First-principles data

At the GLLB-SC level, zincblende magnesium telluride (at 3 GPa) shows a conduction-band effective mass of 0.38 mₑ.
According to MACE-MPA-0 (machine-learned potential), the Fe-Cu-Zn compound FeCu2Zn (space group P4/mmm, #123) has a Θ_D (elastic) of 313.3 K.
At the SevenNet-l3i5 (machine-learned potential) level, NaScAg2Cl6 (sodium scandium silver chloride) (space group R3, #146) shows a softest optical mode frequency at q = 0 (negative if unstable) of 28.25 cm-1.
At the RPA@r2SCAN level, VCoGe (space group P4/nmm) shows a total-energy difference E − E(ordered F-43m) of 386.3 meV/atom.
At the PBEsol+D3(BJ) level, Ag1 As1 Cu2 S1 Se3 (space group Cm, #8) shows a calculated electronic band gap of 0.0 eV.
At the SevenNet-0 (machine-learned potential) level, Ge1 Pt7 Si6 (space group P4/mmm, #123) (remark: doubtful: it relaxed to a cell whose proportions differ from the given one's by over 8%; without LO-TO splitting) shows a highest phonon wavenumber at q = 0 (without LO–TO splitting) of 305 cm-1.
According to PET-OMAD-S (machine-learned potential), YZnSb (yttrium zinc antimonide) (space group P6_3/mmc, #194) has a volume of 22 Å3/atom.
According to r2SCAN+SOC, TiIn2AlO6 (space group R3) has a mean density of states in a window of roughly ±0.2 eV centred on E_F of 0.432 states/eV per atom, a highest spin moment of any atom of 0.783 μB and a largest single-atom μ_orb (magnitude) of 0.039 μB.
According to DFT (LDA), the Hf-Ti-Ag compound HfTiAg (space group I4mm, #107) has a volume of 18 Å3/atom.
At the DFT-PBEsol level, AgBGeO4 (space group I-4) shows a calculated electronic band gap of 1.6 eV.
At the DFT-PBEsol level, scheelite lutetium niobate (space group I4_1/a, #88) (under biaxial strain of +1.6% in the (001) plane) shows a conduction-band effective mass of 2.03 mₑ.
According to DFT-r2SCAN, the Y-Ti-V-Ir compound YTiVIr2 (space group I-4m2, #119) has a volume of 19 Å3/atom.
At the DFT-PBEsol level, the Mg-Pd compound Mg2Pd (space group Fm-3m, #225) shows a mean density of states in a window of roughly ±0.2 eV centred on E_F of 0.323 states/eV per atom, a mean carrier speed at the Fermi energy of 10.10 10⁵ m/s, an arithmetic mean of the Voigt and Reuss shear moduli of 20.36 GPa, a Hill-averaged Young's modulus of 55.05 GPa, a C11 of 98.61 GPa and a C12 of 43.46 GPa.
At the HSE06+D3(BJ) level, C11H20N2O3 (space group P1, #1) (remark: doubtful) shows a hole effective mass m_h* harmonically averaged over directions of 3.962 mₑ.
According to HLE17, Ag3Mn3VS8 (silver manganese vanadium sulfide) (space group R-3m, #166) has a net spin moment of 0.9 Bohr magnetons per atom.
At the DFT-r2SCAN level, Pd2AgCu3 (space group I4/mmm) (I4/mmm order with 67% unlike pairs) shows a ΔE_f of -0.1 eV/atom.
At the OFR2 level, PbBi3O7 (lead bismuth oxide) (space group C222_1, #20) (remark: doubtful: it includes the strain energy of another functional's geometry) shows a ΔE_f of -1.1 eV/atom.
According to MACE-MPA-0 (machine-learned potential), Ca4Au2S (space group P21/m) has a softest optical mode frequency at q = 0 (negative if unstable) of -85.39 cm-1.
According to PET-OMat-S+D3(BJ) (machine-learned potential), Bi2Sb4SeTe8 (space group P3m1) (remark: without LO-TO splitting) has a highest phonon wavenumber at q = 0 (without LO–TO splitting) of 169 cm-1.
According to GW (G0W0 from HSE06), Ag3 C6 Hg1 K1 N6 (space group P312, #149) has a calculated electronic band gap of 5.2 eV.
According to r2SCAN+D3(BJ), WSSe (space group P-6m2) (P-6m2 order with 0% unlike pairs) has a calculated electronic band gap of 0.8 eV. Experiment gives WSSe (P3m1) an optical gap of 1.9 eV (film, 1 layer, 0 K, photoluminescence).
At the rev-vdW-DF2 level, V4ZrS10 (space group P-3m1) shows a volumetric mass density of 3.833 g/cc, an average nearest-neighbor distance ⟨d_NN⟩ of 2.399 Å, a unit-cell parameter a of 3.294 Å, a unit cell dimension c of 28.39 Å and a mean distance d_avg of the 6 nearest atoms from the V site of 2.372 Å.
At the DFT-PBEsol level, TaCrNb2C4 (tantalum chromium niobium carbide) (space group C2/m, #12) shows a mean distance d_avg of the 6 nearest atoms from the Ta site of 2.186 Å.
At the DFT-r2SCAN level, As2 Ca3 Mg1 N2 Zn2 (space group Pm, #6) shows a hole effective mass m_h* harmonically averaged over directions of 0.216 mₑ and a 50th-percentile optical transition energy of 4.198 eV.